First-principles data

monoclinic MoReSe₄ [Cm], -3.6% uniaxial strain along [100] by rev-vdW-DF2 → density of states within about 0.2 eV of the Fermi energy 0.453 states/eV per atom, strain energy 4.357 meV atom⁻¹, uniaxial stress (+ tensile, − compressive) -1.916 GPa
rhombohedral NiCuAl₂ [R3m], on the lattice of NiAgAl2 by r²SCAN (remark: doubtful) → density of states within about 0.2 eV of the Fermi energy 0.485 states/eV per atom
D022 VPt₃, -3% uniaxial strain along [110] by optB88-vdW → density of states within about 0.2 eV of the Fermi energy 0.844 states/eV per atom, Fermi velocity averaged over the Fermi surface 3.467 10⁵ m/s, spin polarisation in the vicinity of the Fermi level 27.13 %, maximum local spin moment 0.623 μB; vs experiment: unstrained VPt3 (phase not stated): ordered moment = 1 μB (for V, 1.7 K, atomically ordered)
RuAl [R-3m] by MS2 → density of states within about 0.2 eV of the Fermi energy 0.650 states/eV per atom, Fermi velocity averaged over the Fermi surface 4.755 10⁵ m/s, total energy with respect to the P213 structure 125.0 meV atom⁻¹
orthorhombic ordered TaSi₀.₅Ge₀.₅ [Pmmm] by LDA+SOC → density of states within about 0.2 eV of the Fermi energy 0.459 states/eV per atom
tetragonal AlZrCN [P4/mmm], -0.75% biaxial strain in the (001) plane by GGA-PBEsol → density of states within about 0.2 eV of the Fermi energy 0.245 states/eV per atom, strain energy 2.193 meV atom⁻¹, mean biaxial stress (tension positive) -4.124 GPa
Mo2PtNiSi4 [Pm] by GGA-PBEsol → density of states within about 0.2 eV of the Fermi energy 0.323 states/eV per atom
B20 MnSi [P213] by TPSS → density of states within about 0.2 eV of the Fermi energy 0.528 states/eV per atom, spin polarisation in the vicinity of the Fermi level -63.73 %, maximum local spin moment 1.031 μB; vs experiment: ordered moment = 0.4 μB (for Mn, roughly, in the limit of 0 K)